First-principles data

Zn4SSeTe2 (Cm); HSE06@PBE; calculated E_g: 1.77 eV
Na2Se, slab cut parallel to the (110) plane, roughly 10 Å in thickness, outermost Na sites occupied by Ag; DFT-PBE; calculated E_g: 0.55 eV
romarchite (SnO), 2D form, number of layers: 1; r2SCAN+D3(BJ); calculated E_g: 3.43 eV; vs experimental value: SnO (P4/nmm): optical gap 4.2 eV (nanostructure, 1 layer, electron energy-loss onset)
SbNbSe4 (P2/m), 2D form, number of layers: 1; optB88-vdW; calculated E_g: 0.00 eV
GeSiO4 (P21), (0 0 1) surface plane, 21.1 Å thick; HSE06@PBE; calculated E_g: 4.58 eV
rock-salt MgO; HSE06+D3(BJ); calculated E_g: 6.15 eV; vs experimental value: band gap 7.8 eV (magnesia)
L10 TiAl, (1 1 0) surface plane, 9.9 Å thick; DFT-PBEsol; calculated E_g: 0.00 eV; vs experimental value: bulk TiAl (phase not stated): band gap 0 eV (metallic, no gap)
HfN (P63/mmc), (10-10) surface plane, 10.8 Å thick; DFT-r2SCAN; calculated E_g: 0.00 eV; vs experimental value: bulk HfN (Fm-3m): band gap 0 eV (a metal, no gap)
Ta2NbSi6, slab cut parallel to the (001) plane, thickness ≈ 13 Å, indexed as {0001} in the underlying hexagonal cell, Hf substituted for the outermost Ta; WC; calculated E_g: 0.00 eV
CoTe2 (P-3m1); DFT-PBE; calculated E_g: 0.00 eV; vs experimental value: CoTe2 (Pnnm): band gap 0 eV (a metal, no gap)
ZrWC2 (P-6m2); AM05; calculated E_g: 0.00 eV
2H-WTe2, 2D form, N = 2 layers; HSE06@PBE; calculated E_g: 1.41 eV; vs experimental value: WTe2 (Pmn21): band gap 0.07 eV (nanostructure, 1 layer, micro-focus laser ARPES at 30-40 K)